We ran r2SCAN on In4Al2P3Sb3 in P3m1 (-1.6% uniaxial strain along [11-20]) and found that its calculated bandgap energy is 0.0 eV.
We ran HSE06 on ordered Ta0.25Nb0.75B in Cm and found that its enthalpy of formation is -0.9 eV atom⁻¹.
We ran r²SCAN+D3(BJ) on TaSn3S4Se4 in P3m1 and found that its lowest zone-centre optic mode frequency (negative when imaginary) is 58.62 cm⁻¹.
When 2H-TaS2 in P63/mmc is calculated with rev-vdW-DF2, the density of states within about 0.2 eV of the Fermi energy is 0.789 states/eV per atom.
When BaAg2Cl8 in I422 is calculated with LDA (remark: doubtful: it includes the strain energy of another functional's geometry), the enthalpy of formation is -1.0 eV atom⁻¹.
When Ti3Mo3Ge2Si in P-62m (+1% uniaxial strain along [0001]) is calculated with HSE06, the volume per atom is 15 Å³/atom.
When ZrVCr4 in F-43m is calculated with MACE-MPA-0 (machine-learned potential), the K0 is 157 GPa.
When CaRuO4 in I41/a (+1% biaxial strain in the (001) plane) is calculated with HSE06, the strain along the (001) plane normal is -0.815 %.
We ran r2SCAN on CdTlP3O6 in R3 and found that its lowest zone-centre optic mode frequency (negative when imaginary) is 55.27 cm⁻¹, its orientationally averaged electronic relative permittivity εr,∞ is 3.469, its isotropically averaged refractive index n(λ → ∞) is 1.862 and its birefringence n∥ − n⊥ relative to the optic axis is 0.014.
When LaNiGa in C2/m is calculated with r2SCAN, the volume per atom is 20 Å³/atom. Measurements on LaNiGa (P21/c) find a volume of 20.64 Å³/atom (diffraction).
When BiMoN3 in Cmcm is calculated with LDA, the volume per atom is 14 Å³/atom.
When Ni2Ge in P63/mmc is calculated with r2SCAN, the unit cell dimension a is 3.980 angstrom, the unit-cell parameter c is 5.031 angstrom, the crystal density is 9.144 g/cm³ and the mean NN distance is 2.370 angstrom. In the lab, it shows a = 3.95, c = 5.04 Å (NiAs type).
When Cs2Mg2PAs in P4mm is calculated with PBEsol, the enthalpy of formation is -0.7 eV atom⁻¹.
We ran HSE06 on ScPdAuSn in F-43m and found that its lowest zone-centre optic mode frequency (negative when imaginary) is 69.32 cm⁻¹.
We ran HSE06 on Cs4KClI4 in Immm and found that its crystal density is 3.418 g/cm³, its mean NN distance is 3.657 angstrom, its unit cell dimension a is 5.227 angstrom, its cell length b is 7.712 angstrom, its unit-cell parameter c is 26.85 angstrom and its Cs–neighbour distance averaged over the 6 closest atoms is 3.821 angstrom.
When PtCuAl in Imm2 is calculated with r²SCAN+rVV10, the calculated bandgap energy is 0.0 eV.
When La4Se3SPo2 in Cm is calculated with PBEsol, the K0 is 52 GPa.
We ran PBEsol on Ti8Fe2ZnCd in I4/mmm and found that its density of states within about 0.4 eV of the Fermi energy is 0.810 states/eV per atom, its isotropic shear modulus μ (Hill approximation) is 62.43 GPa, its VRH Young's modulus is 162.3 GPa, its maximum zone-centre vibrational frequency of the computational cell is 340.7 cm⁻¹, its enthalpy of mixing ΔH_mix from the P4/mmm end members Ti4FeZn and Ti4FeCd is 9.631 meV atom⁻¹ and its Poisson's ratio (Hill) is 0.300.
When Al2Se2Te in Immm is calculated with LDA (remark: without LO-TO splitting), the highest phonon wavenumber at q = 0 (without LO–TO splitting) is 324 cm⁻¹.
We ran PBEsol on GaAlN2 in Cm (+2.25% uniaxial strain along [100]) and found that its ε(0) is 10.
When CaC2-III in C2/m is calculated with r²SCAN+D3(BJ)-ATM, the lowest zone-centre optic mode frequency (negative when imaginary) is 97.02 cm⁻¹, the orientationally averaged electronic relative permittivity εr,∞ is 3.693 and the isotropically averaged refractive index n(λ → ∞) is 1.922. When CaC2 (tetragonal, I4/mmm) is measured, the refractive index is 1.75 (at 589 nm, 298 K).
We ran HSE06 on BaAl2Se4 in Cccm and found that its calculated bandgap energy is 4.0 eV.
When Cd3Se2Te in Imm2 is calculated with HSE03, the calculated minimum vertical band gap is 1.149 eV.
When AcAg2BSe4 in I222 is calculated with SevenNet-0 (machine-learned potential), the volume per atom is 23 Å³/atom.